Calculated properties

DFT (PBE) predicts that BaMn9As5 (P6_3/mmc, #194) has a volume of 15.9 Å³ per atom.
DFT-LDA gives TiSiO4 (P-421m) a volume of 8.8 Å³ per atom.
LAK gives Hg2TeS (R-3m, #166) a density of states at the Fermi level of 0.465 states/eV per atom.
In experiments on SiO2 (P41212), the volume is 14.35 Å³/atom (diffraction). DFT (PBEsol) gives alpha-cristobalite SiO2 a volume of 14.9 Å³ per atom.